According to GGA-PBEsol, the In (001) surface (space group #220) (5.6 Å thin film) has an electron work function of 4.01 eV. In experiments on In (I4/mmm), the work function is 4.12 eV.

At the GGA-PBEsol level, the (010) surface of TiNbO4 (space group Cmmm) (3.4 Å film) shows an electron work function of 5.27 eV.

At the GGA-PBE level, the (010) surface of TiTaGe2 (space group Amm2) (4.5 Å film) shows an electron work function of 3.55 eV.

According to GGA-PBE, a sheet of Hf2Se3Te3Zr has an electron work function of 4.88 eV.

According to GGA-PBEsol, the C3HfTa2 (10-10) surface (space group #164) (11.0 Å thin film) has an electron work function of 4.49 eV.

According to GGA-PBEsol, a (010) film of CoCuSi2 (about 11 Å thick (on the ordered crystal's own axes), with Au for the outermost Cu) has an electron work function of 4.33 eV.

According to GGA-PBE, the NiPd (100) surface (space group #12) (17.4 Å thin film) has an electron work function of 5.03 eV.

According to GGA-PBE, the ordered PdGe0.5Si0.5 (001) surface (space group #11) (18.9 Å thin film) has an electron work function of 4.46 eV.

At the GGA-PBEsol level, the delafossite CoO2Pt (11-20) surface (4.2 Å thin film) shows an electron work function of 4.78 eV.

At the GGA-PBEsol level, the ordered Sn0.5Ge0.5 (0001) surface (space group #166) (21.2 Å film with H-terminated surfaces) shows an electron work function of 4.44 eV.

At the GGA-PBEsol level, the Al2NiRu (110) surface (space group #123) (8.4 Å thin film) shows an electron work function of 4.88 eV.

At the HSE level, the (110) surface of half-Heusler YAuSn (space group F-43m) (11.7 Å film) shows an electron work function of 3.91 eV.

According to GGA-PBE, the ordered NbAs0.5P0.5 (010) surface (space group #44) (6.8 Å thin film) has an electron work function of 4.61 eV.

According to PW91, the (10-10) surface of HfZr (space group R-3m) (6.3 Å film) has an electron work function of 3.72 eV.

According to GGA-PBE, the (110) surface of L10 AuCu (space group P4/mmm) (8.0 Å film) has an electron work function of 4.85 eV.

According to r²SCAN, the (010) surface of FeNiB2 (space group Pmn21) (15.3 Å film) has an electron work function of 4.41 eV.

According to r²SCAN, the (11-20) surface of BiRuO3 (space group R3c) (11.6 Å film) has an electron work function of 4.77 eV.

According to LDA, the (110) surface of B2 ScAg (space group Pm-3m) (9.7 Å film) has an electron work function of 3.86 eV.

At the LDA level, the (100) surface of TiMoSi2 (space group Imm2) (4.6 Å film) shows an electron work function of 4.18 eV.

According to LDA, a sheet of Se4SnZr has an electron work function of 6.02 eV.

According to GGA-PBEsol, the β-O2Sb (001) surface (space group #15) (3.9 Å thin film) has an electron work function of 6.11 eV.

At the GGA-PBE level, the CrP2V (010) surface (space group #44) (4.7 Å thin film) (remark: doubtful) shows an electron work function of 4.68 eV.

According to GGA-PBEsol, the GeNiPtSi (010) surface (space group #26) (12.0 Å thin film) has an electron work function of 4.60 eV.

At the r²SCAN level, the Na2Zn (101) surface (space group #140) (11.2 Å thin film) shows an electron work function of 2.69 eV.

According to r²SCAN, the GeNiPdSi (001) surface (space group #4) (16.7 Å thin film) has an electron work function of 4.52 eV.

According to r²SCAN, the (001) surface of TiAl2 (space group I41/amd) (6.0 Å film) has an electron work function of 4.35 eV.

According to LDA, the NiSi (110) surface (space group #59) (4.4 Å thin film) has an electron work function of 5.10 eV. In experiments on NiSi (Pnma), the work function is 4.84 eV (approximate value).

At the GGA-PBE level, the GeHgSe2 (100) surface (space group #31) (5.9 Å thin film) shows an electron work function of 5.36 eV.

According to r²SCAN, the GeIr (001) surface (space group #62) (12.5 Å thin film) has an electron work function of 4.70 eV.

According to AM05, a (001) film of HNi (around 7 angstroms thick, outermost nickel swapped out for lithium) has an electron work function of 2.76 eV.

According to LDA, a (10-10) film of Re3Co (about 9 Å thick, with W for the outermost Re) has an electron work function of 4.79 eV.

At the GGA-PBEsol level, a (001) film of Co2Ni2Cu (about 12 Å thick (on the ordered crystal's own axes)) shows an electron work function of 4.58 eV.